DFT results

Ba2SrScTi2O9 in No. 164 / HSEsol / volume per atom: 12.6 Å3/atom
BeO in No. 136, +1% biaxial strain in the (001) plane, other dimensions held / GGA-PBEsol (remark: without LO-TO splitting) / highest phonon wavenumber at q = 0 (without LO–TO splitting): 956 cm-1 [lab value: unstrained BeO (bromellite, P63mc): highest zone-centre phonon = 1097 cm⁻¹ (Raman)]
HfNb3O8 in R-3m, -2% biaxial strain in the (0001) plane / PBEsol+DMFT / max. long-lived d moment (PM state): 0.912 μB / largest unscreened (instantaneous) d-shell local moment: 1.482 μB
FePtNiCu in No. 119 / GGA-PBEsol / net magnetic moment μ: 0.97 μB/atom
Pb4H8N2S2 in C2/c, on the lattice of Sn4H8N2S2 / r2SCAN+rVV10+SOC / hole effective mass (harmonic mean over directions): 0.853 m₀
CdGa4Sb4Se in No. 160, +0.8% biaxial strain in the (0001) plane / PET-MAD-S 1.6 (machine-learned potential) / volume per atom: 29.3 Å3/atom
CsBrF2 in No. 166 / PET-MAD-S 1.6 (machine-learned potential) / C11: 23.05 GPa / C12: 15.60 GPa / C13: 13.30 GPa / C33: 10.33 GPa / C44: -2.58 GPa
AgGaSe2 in No. 40 / GGA-PBEsol / volume per atom: 24.6 Å3/atom [lab value: AgGaSe2 (I-42d): volume = 24.26 Å³/atom (diffraction)]
FeMnPt3Ni in No. 99 / WC (remark: not the ground state) / net magnetic moment μ: 1.31 μB/atom
Ga4AlInN6 in No. 146, +2% biaxial strain in the (11-20) plane / GGA-PBEsol / strain energy E_s: 9.975 meV/atom / average in-plane stress (tensile positive): 6.753 GPa
Pd7AuAl8 in Cm / SG4 / D(E) averaged from about 0.4 eV below to about 0.4 eV above E_F: 0.376 states/eV per atom
Pu2Rh2In in No. 127 / HISS / net magnetic moment μ: 2.05 μB/atom
Ca4LiSn2 in R-3m / LDA / D(E) averaged from about 0.2 eV below to about 0.2 eV above E_F: 0.470 states/eV per atom
Al2B6N5P3 in P3m1, +2% uniaxial strain along [1-100], other dimensions held / HSE / threshold energy for strong absorption (10 per micrometer): 4.342 eV / spectral reflectance at 589 nm: 19.42 % / index of refraction n for 589 nm light: 2.576 / imaginary refractive index (589 nm): 0.010 / index of refraction n for 193 nm light: 3.264 / imaginary refractive index (193 nm): 1.032
Ba2SrFeSe6 in No. 87 / GGA-PBEsol / volumetric mass density: 5.281 g/cm^3 / mean NN distance: 2.739 Å / a-axis lattice constant: 6.820 Å / c-axis lattice parameter: 12.06 Å / Se-site bond distance averaged over the first neighbor shell: 2.579 Å
Hf2InN in No. 194 / SevenNet-0 (machine-learned potential) / polycrystalline shear modulus in the Voigt-Reuss-Hill approximation: 43.75 GPa / isotropic Young's modulus in the Voigt–Reuss–Hill (VRH) scheme: 119.6 GPa / C11: 216.0 GPa / C12: 105.9 GPa / C13: 125.7 GPa / C33: 198.9 GPa
MgLu2S3 in No. 164 / HSE03 / lowest ω_opt(Γ) (< 0 if imaginary): 91.61 cm-1
ordered Cd0.25Hg0.75S0.25Te0.75 in No. 38 / r²SCAN / a-axis lattice constant: 4.529 Å / lattice parameter b: 9.075 Å / c-axis lattice parameter: 12.83 Å / volumetric mass density: 7.112 g/cm^3 / mean NN distance: 2.711 Å / smallest first-neighbour distance of sulfur: 2.627 Å
LaBi2O4Cl in No. 123, +1% biaxial strain in the (001) plane / HSE / electron effective mass m*: 0.30 m₀
ordered Hg0.2Mg0.8Se0.4Te0.6 in No. 160 / r²SCAN / volume per atom: 31.0 Å3/atom
Kr in No. 194 / HSE06+D3 / a-axis lattice constant: 4.275 Å / c-axis lattice parameter: 6.982 Å / volumetric mass density: 2.518 g/cm^3 / mean NN distance: 4.275 Å / smallest first-neighbour distance of krypton: 4.275 Å / longest Kr–neighbour distance in the first coordination sphere: 4.276 Å [lab value: Kr (P63/mmc): a = 4 Å (film, 26 K); Kr (solid, Fm-3m): density = 2.82 g/cm³ (116 K, at the melting point)]
Cu2VTe3Se in Cm / r2SCAN+D3(BJ) / volume per atom: 26.2 Å3/atom
TiSe3 in No. 63 / r2SCAN+D3(BJ) / a-axis lattice constant: 5.309 Å / lattice parameter b: 18.54 Å / c-axis lattice parameter: 3.549 Å / volumetric mass density: 5.414 g/cm^3 / mean NN distance: 2.453 Å
Nb2CoRu3 in No. 65 / r²SCAN / volume per atom: 14.4 Å3/atom
alpha-oxygen (O), at 3 GPa / mTASK / net magnetic moment μ: 1.00 μB/atom
TaMnSe5 in No. 11, no spin / r2SCAN+rVV10 / theoretical electronic band gap: 0.00 eV
TaSiP in No. 129 / LDA / volume per atom: 14.6 Å3/atom
Co2Cu7Sn3 in No. 44 / MACE-MPA-0 (machine-learned potential) / volume per atom: 13.9 Å3/atom
ordered Ta0.5Nb0.5Co3 in No. 25 / GGA-PBEsol / lowest ω_opt(Γ) (< 0 if imaginary): 119.0 cm-1
AgAlSe2O8 in No. 12, at 6 GPa / HSE / a-axis lattice constant: 7.845 Å / lattice parameter b: 5.280 Å / c-axis lattice parameter: 6.955 Å / volumetric mass density: 4.870 g/cm^3 / mean NN distance: 1.716 Å / smallest first-neighbour distance of silver: 2.484 Å
Au3Cu in Pm-3m, +2% biaxial strain in the (110) plane / r²SCAN / volume per atom: 16.4 Å3/atom [lab value: unstrained Au3Cu (Pm-3m): volume = 17.07 Å³/atom (diffraction)]
IrWO4 in No. 109, -0.8% uniaxial strain along [100] / CHGNet 0.3.0 (machine-learned potential) / strain energy E_s: 0.680 meV/atom / uniaxial stress σ (positive in tension): -2.208 GPa